Computed values

orthorhombic MoNiRh in Imm2, orthorhombic | r2SCAN | volume: 13.2 Å³/atom
orthorhombic LaYMg₃ in Imma, orthorhombic | r2SCAN | volume: 28.1 Å³/atom
trigonal CsInVBr₆ in P312, trigonal | r2SCAN+U+rVV10 | volume: 36.8 Å³/atom
orthorhombic Co₂O(AsO₄) in Pnnm, orthorhombic | r2SCAN+U | volume: 12.9 Å³/atom
monoclinic Rb₄H₂ClF in P2/m, monoclinic | r2SCAN+rVV10 | volume: 27.5 Å³/atom
monoclinic Ac₄N₂Se₂S in C2/m, monoclinic | r2SCAN+rVV10 | volume: 26.9 Å³/atom
rhombohedral ScRhF₆ in R-3, rhombohedral | r2SCAN | volume: 13.2 Å³/atom
rhombohedral Rb₂NaPu₃O₁₂ in R-3m, rhombohedral | r2SCAN | volume: 17.6 Å³/atom
orthorhombic TaCoAl in Cmcm, orthorhombic | r2SCAN | volume: 14.2 Å³/atom
orthorhombic HfZr₂Ir₂PdAl₃ in Amm2, orthorhombic | r2SCAN | volume: 17.3 Å³/atom
cubic Y₃Ni₆Si₂ in Im-3m, cubic | r2SCAN | volume: 15.1 Å³/atom
NaAuGe in Imm2 | r2SCAN | volume: 20.1 Å³/atom; vs lab value: volume 20.09 Å³/atom (diffraction)